Simulation summary

- HfPd₂Zn (Fm3̄m, no. 225): r²SCAN mean atomic volume 16.0 Å3/atom
- PbZn₂Br₆ (C2/c, no. 15): r2SCAN+rVV10 mean atomic volume 31.2 Å3/atom
- C₁₀H₈Cl₃N₃OS (P1̄, no. 2): r2SCAN+rVV10 mean atomic volume 11.4 Å3/atom
- KLi₆ZrO₆ (R3̄m, no. 166): r²SCAN mean atomic volume 10.4 Å3/atom
- Na₂CaEuF₈ (I4̄m2, no. 119): r²SCAN mean atomic volume 13.2 Å3/atom
- AgMg₂GeSe₄ (I4̄2m, no. 121): r2SCAN+rVV10 mean atomic volume 26.3 Å3/atom
- Sc₂O₃ (Pna2₁, no. 33): r²SCAN mean atomic volume 12.3 Å3/atom; vs measured: Sc2O3 (Ia-3): volume 11.92 Å³/atom (diffraction)
- Ca₅AgAl₂ (I4/mcm, no. 140): r²SCAN mean atomic volume 30.8 Å3/atom
- NdCuGa₃ (I4mm, no. 107): r²SCAN mean atomic volume 18.4 Å3/atom; vs measured: volume 18.29 Å³/atom (200 K, diffraction)
- Rh₂PdPt (P4mm, no. 99): r²SCAN mean atomic volume 14.4 Å3/atom
- Mn₃Fe (P4/mmm, no. 123): r²SCAN mean atomic volume 13.7 Å3/atom
- La₆CmO₁₂ (R3̄, no. 148): r²SCAN mean atomic volume 16.6 Å3/atom
- KYVBr6 (P-31c): r2SCAN+U+rVV10 mean atomic volume 33.0 Å3/atom
- RbTlFeBr₄ (P2₁, no. 4): r2SCAN+U+rVV10 mean atomic volume 33.5 Å3/atom
- Y₃TiO₅(OH)₃ (P2₁/m, no. 11): r²SCAN mean atomic volume 10.9 Å3/atom
- BaSr₂Ca₃ (P4/mmm, no. 123): r²SCAN mean atomic volume 51.1 Å3/atom
- Na₂Rh₂ZrO₆ (C2/m, no. 12): r²SCAN mean atomic volume 12.2 Å3/atom
- GdYbCd₂ (Fm3̄m, no. 225): r²SCAN mean atomic volume 26.5 Å3/atom
- Ni₂PaTeO₈ (Cmmm, no. 65): r2SCAN+U mean atomic volume 11.6 Å3/atom
- Sr₂ZnIn (P4/mmm, no. 123): r²SCAN mean atomic volume 31.4 Å3/atom
- MgPt₂In₂ (Pmmn, no. 59): r²SCAN mean atomic volume 19.5 Å3/atom
- Na₃Sc₃TiTe₈ (R3̄m, no. 166): r2SCAN+rVV10 mean atomic volume 29.5 Å3/atom
- LaB₂C₂ (I4/mcm, no. 140): r²SCAN mean atomic volume 11.6 Å3/atom; vs measured: LaB2C2 (P4/mbm): volume 11.55 Å³/atom (diffraction)
- Fe₆CoIr (Cmmm, no. 65): r²SCAN mean atomic volume 12.1 Å3/atom